Calculated properties

MACE-MPA-0+D3(BJ) (machine-learned potential) predicts that monoclinic Y3AlO6 (Cm) has a mean atomic volume of 14.4 Å^3/atom.
HSE06 gives cubic strontium titanate (Pm-3m) a computed direct band gap of 3.628 eV. In the lab, it shows a smallest direct gap of 3.77 eV (cubic perovskite, single crystal, 300 K, spectroscopic ellipsometry).
LAK predicts that monoclinic NbMoPt2 (Pm) has an average DOS within approximately ±0.2 eV of the Fermi level of 0.798 states/eV per atom.
optB88-vdW gives rhombohedral Sc4SeTe5 (R-3m) a ΔEf of -1.37 eV per atom.
PW91 gives tetragonal WGa3 (I4/mmm) (remark: without LO-TO splitting) a highest-frequency Γ mode without LO–TO splitting of 196 cm^-1.
r²SCAN predicts that monoclinic V7PbO12 (C2/m) has a magnetic moment of 0.14 Bohr magnetons per atom.
RPBE predicts that W5Ir (Cmmm) (at 7.5 GPa) has a mean atomic volume of 15.8 Å^3/atom.
PBE predicts that rhombohedral Sn2SSe (R-3m) has a lowest q = 0 optical phonon frequency ν_opt (minus sign if imaginary) of -46.53 cm^-1.
PBEsol gives monoclinic W3Mo2 (C2/m) ((001) biaxial strain, ε = -1.6%) a mean atomic volume of 15.2 Å^3/atom.
GFN1-xTB (tight binding) gives trigonal In2AlP2As (P3m1) ((0001) biaxial strain, ε = +3%) a mean atomic volume of 25.3 Å^3/atom.
SevenNet-0+D3(BJ) (machine-learned potential) predicts that cubic MgZnIn4O8 (F-43m) has a ΔEf of -1.79 eV per atom.
MACE-MPA-0 (machine-learned potential) predicts that monoclinic Ag2SiTe3 (Cc) has a mean atomic volume of 31.4 Å^3/atom.
PBEsol predicts that rhombohedral lanthanum aluminate (R-3c) (at 2 GPa) has a mean atomic volume of 10.7 Å^3/atom. In the lab, LaAlO3 (R-3c) at ambient pressure shows a volume of 10.85 Å³/atom (diffraction).
PBE gives monoclinic Ga3AlP3As (Cm) a hole eff. mass (directional harmonic avg.) of 0.207 m_0.
PET-OMat-S (machine-learned potential) predicts that orthorhombic PtCoSi2 (Pmc21) has a mean atomic volume of 13.5 Å^3/atom.
MACE-MPA-0 (machine-learned potential) predicts that trigonal BaSr2Zr3O9 (P-3m1) (remark: without LO-TO splitting) has a highest-frequency Γ mode without LO–TO splitting of 780 cm^-1.
LDA predicts that Ge2SiC (P-6m2) has a mean Fermi speed of 3.961 10⁵ m/s.
PBE gives an isolated sheet of HfZrSe2Te2 a WF of 4.81 eV.
PBEsol gives trigonal InGaAsSb (P3m1) (fixed InGaPSb cell) an average nearest-neighbor distance of 2.548 angstrom and an average distance from the As site to its 4 nearest neighbors of 2.548 angstrom.
SCAN gives rhombohedral La2ScAlO6 (R-3) ((0001) biaxial strain, ε = -1.6%) a CBM effective mass of 1.27 m_0.
PBE gives YAl2GaN4 (Cmmm) a cell length a of 6.192 angstrom, a lattice parameter b of 8.659 angstrom, a lattice constant c of 3.139 angstrom, a density of 5.300 g/cc, an average nearest-neighbor distance of 2.131 angstrom and a minimum distance from N to its nearest neighbors of 2.062 angstrom.
MACE-MPA-0 (machine-learned potential) gives rhombohedral Hf2Zr2SnO10 (R-3m) a mean atomic volume of 11.2 Å^3/atom.
PBEsol predicts that orthorhombic HfTi7Si8 (Pmmm) (+1.6% [010] uniaxial strain, lateral dimensions fixed) has an average DOS within approximately ±0.4 eV of the Fermi level of 0.587 states/eV per atom, a total energy per atom referenced to zero strain of 2.567 meV per atom and a σ_uniaxial (tensile > 0) of 3.966 GPa.
r2SCAN+rVV10 gives tetragonal SnPbO2 (P4mm) ((001) biaxial strain, ε = -4.5%) a computed direct band gap of 2.109 eV.